Computed values

formula; symmetry; case; functional; result; experiment
Na2SO4; C2; -; HSE06; "high-frequency relative permittivity 2.04; minimum optical phonon frequency at q = 0 97 cm^-1; highest phonon frequency at Γ with the non-analytical term correction 1239 cm^-1; polar coupling factor 1/ε(∞) − 1/ε(0) 0.336"; -
Nd3Bi7; Cmmm; -; PBEsol, quasi-harmonic to first order; "average linear thermal expansion coefficient from 300 to 1000 K calculated with PBEsol 16.9 ppm/°C; PBEsol coefficient of linear thermal expansion (CLTE) at 300 K, averaged over the three axes 16.7 ppm/°C; GGA-PBEsol mean Grüneisen coefficient at 300 K 2.07"; -
KLa2BiO6; P-3m1; -; r²SCAN; atomic volume 16 Å^3/atom; -
Pt4Be3; I4/mmm; -; r²SCAN; "phonon-limited resistivity at 300 K along the most conductive direction (r2SCAN) 6.02 μΩ-cm; resistivity anisotropy ρ_max/ρ_min (r2SCAN) 1.6; phonon-limited resistivity at 77 K from the Ziman formula (r2SCAN) 1.15 μΩ-cm; r2SCAN relative temperature coefficient of the electron-phonon resistivity, d(ln ρ)/dT, at 300 K 0.38 % per K; τ_Drude (300 K, r2SCAN) 18.7 fs; r2SCAN plasma frequency 6.18 eV"; -
KAcPo2; P3m1; -; r2SCAN+rVV10; net magnetization 0.0 μB/atom; -
SrBr2O4; Fddd; -; r2SCAN, of the electrons alone, at long wavelengths; "refractive index 1.913; n_max − n_min 0.379"; -
Th2GeP; R-3m; -; PBEsol; atomic volume 26 Å^3/atom; -
YPtIn2; Cmcm; -; r²SCAN; "hyperbolic bandwidth 0.00 eV; chroma C* 2; CIELAB L* 78; red–green coordinate a* 2; color coordinate b* 2; minimum plasma energy over polarizations 3.32 eV"; -
AcNiSi3; I4mm; -; r²SCAN; resistivity ρ at 300 K 14 μΩ-cm; -
TaNbS4; P2/m; -; r²SCAN; "plasmonic quality factor −ε1/ε2 at 1550 nm 1.12; reflectance at 1550 nm 56 %; reflectance difference between polarizations at 1550 nm 65 points; second-largest principal plasma energy ħω_p as a fraction of the largest 0.98"; -
PdSeS; Cc; -; r²SCAN; atomic volume 20 Å^3/atom; -
In2GaAlO6; Cm; -; r²SCAN; net magnetization 0.0 μB/atom; -
AlSCl; Pnma; -; r2SCAN+rVV10; net magnetization 0.0 μB/atom; -
CsCuCd2Te3; Ama2; compare: mixture; PBEsol against the same mixture relaxed again; ΔE vs. competing-phase mixture (PBEsol) 56 meV atom⁻¹; -
LiInSeS; Pmm2; -; a calculation of effective masses (r2SCAN on HSE06's structure, without spin-orbit coupling); "average effective mass of holes 0.92 m0; DOS effective mass of electrons mde 0.22 m0; electron effective mass in the lightest direction 0.22 m0; heaviest principal electron mass 0.26 m0; interband spacing to the next-higher band at the electron band edge 1.60 eV; hole DOS mass 2.99 m0"; -
K3SbS3; R3m; -; r²SCAN; "hole effective mass in the heaviest direction 11.36 m0; vertical energy spacing from the valence band edge to the next band below 0.42 eV; closest approach in energy of the next band to the lowest conduction band in the vicinity of the CBM 0.48 eV; minimum VB1–VB2 splitting over states near the VBM 0.16 eV; magnitude of the exchange splitting of the conduction band edge 0.00 eV; depth of the highest opposite-spin valence state below the valence band maximum 0.00 eV"; -
MgZrTa2O8; C2/c; -; HSE06; calculated lowest direct bandgap 5.86 eV; -
Cs2(N3)Cl; P4/mmm; -; r²SCAN; E_form -0.9 eV per atom; -
Pb2AlTaO6; Fm-3m; -; r²SCAN; atomic volume 12 Å^3/atom; -
CsY3Zn4Te2; R3m; -; r²SCAN; net magnetization 0.0 μB/atom; -
MoO3·H2O; P-1; -; HSE06; calculated bandgap 4.7 eV; -
rock salt ZrN; Fm-3m; -; r2SCAN+rVV10, from the optical spectrum; free-carrier plasma energy 8.93 eV; ZrN (Fm-3m): plasma energy = 8.08 eV (film, Drude-Lorentz fit to a published dielectric function)
LuZnSi; P-6m2; wavelength: 633, thickness: 10; PBEsol, from the optical spectrum; free-carrier plasma energy 5.01 eV; -
CsLuInAsTe2; Cmcm; -; r2SCAN+rVV10; net magnetization 0.0 μB/atom; -
Cs6HgSe4; P6_3mc; -; r2SCAN+rVV10; calculated bandgap 1.8 eV; -
Na2HfF6; P321; -; HSE06; calculated lowest direct bandgap 9.61 eV; -
RhIrO4; Cmmm; -; r²SCAN; E_form -1.0 eV per atom; -
Sr14Sn3As12; R3; -; r2SCAN+rVV10; E_form -1.2 eV per atom; -
MgGa2Te2Se2; P1; wavelength: 2090; at 2090 nm, r2SCAN carried to HSE06's gap by Miller's rule; "largest effective nonlinear optical coefficient d_eff under phase matching at 2090 nm 41.37 pm/V; NLO FOM d²/n³ (phase-matched, 2090 nm) 100.083 pm²/V²; d_powder(2090 nm) 37.61 pm/V; largest nonlinear optical coefficient d at 2090 nm with all waves polarised in the same direction 69.60 pm/V"; -
PdAsSe; C2/c; -; r2SCAN, on the structure from r2SCAN+rVV10, of the electrons alone, at long wavelengths; "r2SCAN refractive index 3.862; r²SCAN-calculated refractive index anisotropy Δn 1.080"; -
pyrite-type PtP2; -; -; evGW0; calculated bandgap 1.5 eV; -
CsCu4As2; R-3m; -; r2SCAN, from the Fermi surface; average plasma frequency ωp 3.81 eV; -